crystal & space group & method & cell volume per atom [A^3/atom] & expt. \\
\hline
Ti₂BN & P6₃mc, #186 & r2SCAN & 10.2 & - \\
La₂C₂As & Cmmm, #65 & r2SCAN & 22.9 & - \\
Ru₂Sr₂O₇ & Fd3̄m, #227 & r2SCAN & 12.9 & - \\
Mo₂BaO₅F₄ & P2₁, #4 & HSE06+D3 & 14.7 & - \\
PtLi & R3̄m, #166 & r2SCAN & 13.6 & PtLi (P-6m2): volume 13.62 Å³/atom (diffraction) \\
Fe₁₆MgSr₁₆Ba₇N₃₂ & P1, #1 & r2SCAN & 18.7 & - \\
N-diniobium pentoxide & - & r2SCAN & 14.1 & Nb2O5 (C2/c): volume 11.91 Å³/atom (diffraction) \\
Ag2HgGeSe2S2 & P1 & r2SCAN & 24.6 & - \\
Bi₅TlB₁₀O₂₄ & P2₁, #4 & HSE06+D3 & 11.4 & - \\
AlSi₂B₂O₆N₂H & C2, #5 & r2SCAN & 10.4 & - \\
Cu₂ThGe₂ & I4/mmm, #139 & r2SCAN & 17.5 & - \\
brookite titanium(IV) oxide & Pbca, #61 & HSE06 & 10.6 & volume 10.72 Å³/atom (diffraction) \\
Hf2Fe3Si & P63/mmc & PBEsol & 13.6 & - \\
SnPb₇Cs₈O₁₂ & P1, #1 & HSE06 & 34.4 & - \\
CuNi₁₂O₁₆H₁₀F₄ & C2/m, #12 & r2SCAN+U & 8.6 & - \\
Sc₃CaO₅ & Cmcm, #63 & r2SCAN & 11.8 & - \\
Rh₃ReW₂ & P2/c, #13 & r2SCAN & 14.4 & - \\
Al₄CuPt & P4/mmm, #123 & r2SCAN & 16.4 & - \\
ZnIr & P6̄m2, #187 & r2SCAN & 13.8 & - \\
Sn₁₅Cd₈TiMg₈P₃₂ & P4̄, #81 & HSEsol & 24.5 & - \\
CuZrAs₂ & P4/nmm, #129 & r2SCAN & 16.9 & - \\
Ga₂Ca₆As₂Se₅ & P6₃/mmc, #194 & r2SCAN+rVV10 & 24.7 & - \\
(CH4)2(S6) & P-3 & r2SCAN+rVV10 & 14.6 & - \\
A15 AuTa₃ & - & r2SCAN & 17.7 & volume 17.78 Å³/atom (diffraction) \\